Simulation summary

DFT (r2SCAN) run on SrMg2PtPb (I4mm) (remark: without LO-TO splitting) finished: highest-frequency Γ mode without LO–TO splitting = 258 cm⁻¹
DFT (r2SCAN) run on trigonal Pd2CuSn2 (P-3m1), lattice fixed to that of Pd2AgSn2 (remark: without LO-TO splitting) finished: highest-frequency Γ mode without LO–TO splitting = 177 cm⁻¹
rev-vdW-DF2 run on 2H-stannic sulfide (remark: without LO-TO splitting) finished: highest-frequency Γ mode without LO–TO splitting = 328 cm⁻¹ [measured: highest zone-centre phonon 339 cm⁻¹ (single crystal, room-temperature far-infrared reflectivity)]
BEEF-vdW run on rhombohedral vanadium aluminium carbide (R3m) (remark: without LO-TO splitting) finished: highest-frequency Γ mode without LO–TO splitting = 695 cm⁻¹
DFT-PBEsol run on orthorhombic BaSr2CdTe4 (Cmmm) (remark: without LO-TO splitting) finished: highest-frequency Γ mode without LO–TO splitting = 144 cm⁻¹
GFN1-xTB (tight binding) run on hexagonal ordered Si0.5Sn0.5 (P-6m2), at 2 GPa (remark: without LO-TO splitting) finished: highest-frequency Γ mode without LO–TO splitting = 497 cm⁻¹
DFT-PBEsol run on tetragonal LaZn2P2 (I4/mmm), lattice fixed to that of LaCu2P2 (remark: without LO-TO splitting) finished: highest-frequency Γ mode without LO–TO splitting = 307 cm⁻¹
MACE-MPA-0 (machine-learned potential) run on monoclinic BaBiO3 (C2/m) (remark: without LO-TO splitting) finished: highest-frequency Γ mode without LO–TO splitting = 446 cm⁻¹ [measured: highest zone-centre phonon 570 cm⁻¹ (monoclinic distorted perovskite, Raman scattering)]
SevenNet-l3i5 (machine-learned potential) run on Hf2B (R3m) (remark: without LO-TO splitting) finished: highest-frequency Γ mode without LO–TO splitting = 716 cm⁻¹
PET-OMat-S (machine-learned potential) run on hexagonal cadmium(II) telluride, shear strain of +1.5% between the [11-20] and [1-100] directions (remark: without LO-TO splitting) finished: highest-frequency Γ mode without LO–TO splitting = 135 cm⁻¹ [measured: unstrained CdTe (F-43m): highest zone-centre phonon 141 cm⁻¹ (Raman scattering)]
PET-OMat-S+D3(BJ) (machine-learned potential) run on B3PSb2 (P3m1) (remark: without LO-TO splitting) finished: highest-frequency Γ mode without LO–TO splitting = 743 cm⁻¹
rVV10 run on monoclinic TaGaSCl4 (C2) (remark: without LO-TO splitting) finished: highest-frequency Γ mode without LO–TO splitting = 470 cm⁻¹
DFT (LDA) run on rock-salt PbSe (Fm-3m) (remark: without LO-TO splitting) finished: highest-frequency Γ mode without LO–TO splitting = 40 cm⁻¹ [measured: zone-centre TO phonon 44 cm⁻¹ (NaCl type, 77 K)]
DFT-PBEsol run on monoclinic GaAl2N2Sb (P21) (remark: without LO-TO splitting) finished: highest-frequency Γ mode without LO–TO splitting = 661 cm⁻¹
PET-OMAD-S (machine-learned potential) run on Cu2GaAlO4 (Pmma) (remark: without LO-TO splitting) finished: highest-frequency Γ mode without LO–TO splitting = 766 cm⁻¹
DFT (r2SCAN) run on monoclinic AgSbTe (C2/c) (remark: without LO-TO splitting) finished: highest-frequency Γ mode without LO–TO splitting = 174 cm⁻¹
DFT-PBEsol run on tetragonal ordered Sr0.5Ca0.5O (P4/mmm), at 4 GPa (remark: without LO-TO splitting) finished: highest-frequency Γ mode without LO–TO splitting = 395 cm⁻¹
vdW-DF3-opt1 run on tetragonal SrGa2Bi (P4/mmm), lattice fixed to that of SrSn2Bi (remark: without LO-TO splitting) finished: highest-frequency Γ mode without LO–TO splitting = 125 cm⁻¹
PBE0 run on Sc2InAlN4 (Pm) (remark: without LO-TO splitting) finished: highest-frequency Γ mode without LO–TO splitting = 686 cm⁻¹
hybrid DFT (HSE06) run on Zr2WMo3N6 (P312) (remark: without LO-TO splitting) finished: highest-frequency Γ mode without LO–TO splitting = 614 cm⁻¹
hybrid DFT (HSE06) run on cubic zinc fluorotitanate (Fm-3m) (remark: without LO-TO splitting) finished: highest-frequency Γ mode without LO–TO splitting = 687 cm⁻¹
DFT-PBEsol run on rhombohedral In5N3P2 (R-3m) (remark: without LO-TO splitting) finished: highest-frequency Γ mode without LO–TO splitting = 425 cm⁻¹
hybrid DFT (HSE06) run on tetragonal tungsten monophosphide (I41md) (remark: without LO-TO splitting) finished: highest-frequency Γ mode without LO–TO splitting = 465 cm⁻¹
DFT-PBEsol run on orthorhombic TaW3Mo4 (Pmmm) (remark: without LO-TO splitting) finished: highest-frequency Γ mode without LO–TO splitting = 268 cm⁻¹